First-principles data

Formula; Space group; System; lab value; Theory; Remark; CBM depth below vacuum [eV]
In5PAs3Sb; Imm2; (100) surface, 8.7 Å film; -; HSE; -; 3.8
ZrTeS4; -; sheet; -; TM; -; 4.7
SnCa2Te3; P-3m1; (11-20) face, 8.9-Å-thick slab; -; HSE; -; 2.8
palladium sulfide (PdS); P4_2/mmc; (101) face, 15.1-Å-thick slab; -; HISS; -; 4.9
HgCd2Te3; -; film, in (010) orientation,, thickness ≈ 14 Å, indexed as {110} in the underlying cubic cell, Se substituted for the outermost Te; -; HISS; -; 4.2
SnGeBi2Se5; Cm; (010) face, 8.7-Å-thick slab; -; HISS+SOC; -; 4.5
At; Cmce; sheet, 3 layers; -; PBEsol+D3(BJ); -; 5.1
InSbTe2; R3m; (11-20) face, 4.3-Å-thick slab; -; r²SCAN; -; 3.5
BaSr5O6; C2/m; (010) surface, 5.5 Å film; -; GGA-PBEsol; -; 1.9
Pb4SSe3; P2_1/m; (100) face, 8.6-Å-thick slab; -; r2SCAN+rVV10; -; 3.3
zirconium diselenide (ZrSe2); R-3m; 2D form, thickness 1 layer; ZrSe2 (P-3m1): electron affinity 5.02 eV ((001) face, photoemission threshold minus known band gap); DFT-LDA; -; 5.4
TaTiO4; P2/c; (001) face, 5.0-Å-thick slab; -; HSE; -; 3.7
copper antimony disulfide (CuSbS2); C2/c; (001) face, 10.6-Å-thick slab; CuSbS2 (phase not stated): electron affinity 3.43 eV (measured ionisation energy minus 300 K indirect gap, XPS and optical absorption); HSE; doubtful; 4.6
PtSnTe; Pca21; (100) surface, 6.5 Å film; -; HSEsol; doubtful; 4.3
SnSSe; P2/m; 2D form, thickness 1 layer; -; HSE06+D3; -; 5.0
Cd3Mg2S3Se2; R3m; (11-20) face, 8.3-Å-thick slab; -; r2SCAN+D4; -; 3.8